Calculated properties

TiOsPt2 (P4/mmm); DFT-r2SCAN; bulk modulus B: 289 GPa
YZrSn (Pnma), no spin; DFT-r2SCAN; bulk modulus B: 79 GPa
Th3P4-type La<sub>3</sub>S<sub>4</sub>, NSP calculation; DFT-PBE; bulk modulus B: 75 GPa; vs measured: La3S4 (I-43d): bulk modulus = 74 GPa
LaCd2 (P6/mmm); DFT-r2SCAN; bulk modulus B: 47 GPa
TaFeAs (Pnma); DFT-PBE; bulk modulus B: 229 GPa
Li<sub>2</sub>(N<sub>3</sub>)Br (P-4m2); DFT-PBE; bulk modulus B: 21 GPa
TiV<sub>3</sub>C<sub>4</sub> (I4/mmm); DFT-r2SCAN; bulk modulus B: 306 GPa
Be (P6<sub>3</sub>/mmc), NSP calculation; DFT-PBE; bulk modulus B: 123 GPa; vs measured: Be (hcp, P63/mmc): bulk modulus = 115 GPa (powder, 300 K, X-ray diffraction under compression)
CoSn-type RhPb; DFT-PBE; bulk modulus B: 110 GPa
LiIr<sub>2</sub>B (P6<sub>3</sub>/mmc); DFT-r2SCAN; bulk modulus B: 172 GPa
EuRu2Si2 (I4/mmm); DFT-r2SCAN; bulk modulus B: 113 GPa
YNiAs (P6<sub>3</sub>/mmc); DFT-r2SCAN; bulk modulus B: 118 GPa
Li<sub>3</sub>RhZn<sub>2</sub> (P4/mmm), NSP calculation; DFT-r2SCAN; bulk modulus B: 33 GPa
GdIrSi (Pnma); DFT-r2SCAN; bulk modulus B: 141 GPa
Ti<sub>3</sub>FeOs<sub>4</sub> (Im-3m); DFT-r2SCAN; bulk modulus B: 265 GPa
Si<sub>2</sub>ON<sub>2</sub> (Pnma); DFT-r2SCAN; bulk modulus B: 59 GPa
UNiRuSi2 (P4/nmm); DFT-r2SCAN; bulk modulus B: 159 GPa
RhPtZn<sub>2</sub> (Fm-3m); DFT-PBE; bulk modulus B: 177 GPa
Heusler ScPd<sub>2</sub>In; DFT-PBE; bulk modulus B: 119 GPa
Eu2AgAlSn2 (P3m1); r2SCAN+rVV10; bulk modulus B: 52 GPa
HfFeAs (Pnma), NSP calculation; DFT-r2SCAN; bulk modulus B: 199 GPa
WCoGa8 (Pm-3m); DFT-r2SCAN; bulk modulus B: 106 GPa
NaZn4As3 (R-3m); DFT-r2SCAN; bulk modulus B: 50 GPa
KIr<sub>2</sub>Sb<sub>2</sub> (I4/mmm); DFT-r2SCAN; bulk modulus B: 47 GPa
NaNi<sub>2</sub>AlO<sub>6</sub> (C2/m); r2SCAN+rVV10; bulk modulus B: 89 GPa
PaScC2 (I41/amd); DFT-r2SCAN; bulk modulus B: 160 GPa
Nb<sub>2</sub>Ni<sub>2</sub>In (P4<sub>2</sub>/mnm), NSP calculation; DFT-r2SCAN; bulk modulus B: 186 GPa
LuMoCS (Pmmn); DFT-PBE; bulk modulus B: 144 GPa
YMgGa (P-62m); DFT-PBE; bulk modulus B: 60 GPa
gadolinium iron cobalt iodide Gd2FeCoI (No. 194); DFT-r2SCAN; bulk modulus B: 50 GPa
Co<sub>2</sub>Ni<sub>2</sub>Be (I4/mmm); DFT-r2SCAN; bulk modulus B: 208 GPa
LiCo<sub>2</sub>Ge (Fm-3m); DFT-r2SCAN; bulk modulus B: 173 GPa